First-principles data

When In6AsSb5 (Cm) is calculated with PBEsol, the calculated E_gap is 0.00 eV.
We ran RPBE on tetragonal Ba2MnMoO6 (I4/mmm, tetragonal) (remark: not the ground state; doubtful: so small a gap may close between the k-points) and found that its calculated E_gap is 0.08 eV.
When CdMgS2 (P3m1) is calculated with LDA (VWN), the calculated E_gap is 1.64 eV.
We ran HSEsol on trigonal Ga4Se3S (P3m1, trigonal) ((0001)-plane biaxial strain: -2%) and found that its calculated E_gap is 1.95 eV.
When Li2CdZnP2 (R3m) (-4.5% uniaxial strain along [1-100], other dimensions held) is calculated with HSE06@PBE, the calculated E_gap is 1.63 eV.
When In3GaSe4 (P3m1) (+2.4% uniaxial strain along [1-100], other dimensions held) is calculated with r2SCAN+D4, the calculated E_gap is 0.56 eV.
We ran r²SCAN on HfTaC2 (P4/mmm) (at 20 GPa) and found that its calculated E_gap is 0.00 eV.
We ran PBEsol on orthorhombic Ag2In (Pmm2, orthorhombic) and found that its calculated E_gap is 0.00 eV.
We ran optB88-vdW on monoclinic TaPtTe4 (P2/m, monoclinic) and found that its calculated E_gap is 0.00 eV.
When monoclinic MoReTe4 (Cm, monoclinic) (+2.25% shear deformation between [010] and [100]) is calculated with PBE+D3(BJ), the calculated E_gap is 0.00 eV.
When an ultrathin sheet of SnSSe is calculated with PBE+rVV10L, the calculated E_gap is 0.91 eV.
When bixbyite V2O3 is calculated with PBE, the calculated E_gap is 0.00 eV. Experiment gives V2O3 (C2/c) a band gap of 0.6 eV (at an unstated temperature).
We ran PBEsol on trigonal Ru7Rh2Pt5 (P3m1, trigonal) ((10-10)-plane biaxial strain: +1.6%) and found that its calculated E_gap is 0.00 eV.
When tetragonal MgO (P42/mnm, tetragonal) (under uniaxial strain of +1% in the [001] direction) is calculated with GW (G0W0@PBEsol), the calculated E_gap is 5.63 eV. Experimentally, unstrained MgO (phase not stated) has a band gap of 7.8 eV (bulk value, approximate).
We ran LDA on monoclinic WMoS4 (Pm, monoclinic) and found that its calculated E_gap is 0.76 eV. When WMoS4 (alloy, P63/mmc) is measured, the band gap is 1.4 eV (photoluminescence at ambient conditions).
We ran r²SCAN on ZrMoPI (Pmm2) and found that its calculated E_gap is 0.00 eV.